Computed values

With PBEsol, we obtain for YVCu₂Si₄ (P4mm) a mean atomic volume of 14.8 Å³ per atom.
With SevenNet-0 (machine-learned potential), we obtain for ordered HgS₀.₅Se₀.₅ (P3m1) a mean atomic volume of 28.9 Å³ per atom.
With SevenNet-0+D3(BJ) (machine-learned potential), we obtain for ordered Sn₀.₅Si₀.₅O₂ (C2) a mean atomic volume of 17.5 Å³ per atom.
With PET-OMAD-S (machine-learned potential), we obtain for BaSrHf2O6 (Imm2) (at 20 GPa) a mean atomic volume of 12.6 Å³ per atom.
Calculations on Li₂CdSiS₄ (I4̄) (under uniaxial strain of -2% in the [001] direction) with PBE+D3(BJ) yield a mean atomic volume of 20.0 Å³ per atom.
Calculations on ordered CdS₀.₅Se₀.₅ (Cm) (Cm-ordered, unlike-pair fraction 44%) with LDA yield a mean atomic volume of 25.9 Å³ per atom.
With MACE-MPA-0 (machine-learned potential), we obtain for MnAu₂ (I4/mmm) a mean atomic volume of 17.3 Å³ per atom.
Calculations on magnesium wolframate (I4₁/amd) with MACE-MPA-0 (machine-learned potential) yield a mean atomic volume of 13.4 Å³ per atom. In the lab, MgWO4 (P2/c) shows a volume of 10.98 Å³/atom (diffraction).
Calculations on Ga2PSb (P-4m2) with SevenNet-0 (machine-learned potential) yield a mean atomic volume of 24.8 Å³ per atom.
Calculations on SnSi₅C₄Ge₂ (P3m1) (under uniaxial strain of -1% in the [11̄00] direction) with PBE yield a mean atomic volume of 14.5 Å³ per atom.
Calculations on ordered Ge₁.₅Si₁.₅N₄ (R3) (under uniaxial strain of -0.75% in the [0001] direction) with MACE-MPA-0 (machine-learned potential) yield a mean atomic volume of 10.7 Å³ per atom.
Calculations on IrMoO5 (Amm2) with r²SCAN yield a mean atomic volume of 13.1 Å³ per atom.